Simulation summary

Formula & Space group & Case & Method & Result & lab value \\
\hline
tetragonal LaNiGe (100) & P4/nmm & d$_{slab}$ = 8.4 Å & r²SCAN & surface energy per unit area 1.1 J/m2 & - \\
CdCl2 & R-3m & sheet, 2 layers & rev-vdW-DF2 & electron affinity 4.5 eV & - \\
RuIrO4 & I41md & (110) surface, 4.5 Å film & r²SCAN+rVV10 & surface energy per unit area 2.3 J/m2 & - \\
F6 Na1 Rb2 Rh1 & Fm$\bar{3}$m & - & HSE & atomic volume 16 Å³ per atom & volume 15.31 Å³/atom (diffraction) \\